Formula & Symmetry & Case & experiment & Method & Remark & Result \\
\hline
CdZn2HgSe2Te2 & Cmm2 & +2.25% shear strain between [010] and [100] & - & GGA-PBE & - & E$_{strain}$ 0.511 meV/atom; τ$_{shear}$ 0.245 GPa \\
Ga$_3$P$_2$Sb & P3m1 & - & - & GGA-PBE & doubtful: the k-mesh, or the interpolation on it, may be too coarse & K$_0$ 61 GPa \\
3R-molybdenum diselenide & - & (0001) plane strained biaxially by +1.5% & unstrained MoSe2 (P63/mmc): smallest direct gap 1.42 eV (bulk) & r²SCAN0 & - & calculated minimum direct energy gap 2.515 eV \\
LaNbO$_4$ (lanthanum niobate) & P-4m2 & P = 12 GPa & LaNbO4 (monoclinic fergusonite, C2/c) at ambient pressure: band gap 4.35 eV (powder, UV-vis diffuse reflectance) & GW (G₀W₀@PBE) & - & calculated minimum direct energy gap 2.768 eV \\
Sr$_2$HfTiO$_6$ & P4/mmm & (110) plane strained biaxially by +1.5% & - & GGA-PBEsol & - & E$_{strain}$ 6.518 meV/atom; avg. in-plane stress (+ = tension) 5.550 GPa \\
InGaSe$_2$ & Pmn2$_1$ & - & - & GGA-PBEsol & - & V/N 23.7 Å³/atom \\
Na$_4$RuIrO$_6$ & C2 & P = 2 GPa & - & GGA-PBEsol & - & first-shell Ir bond distance (max.) 2.047 Å; relative change in volume ΔV/V$_0$ -1.874 % \\
TiVMn$_2$B$_2$ & Fmm2 & - & - & r²SCAN & - & total magnetic moment per atom 0.48 μ_B/atom \\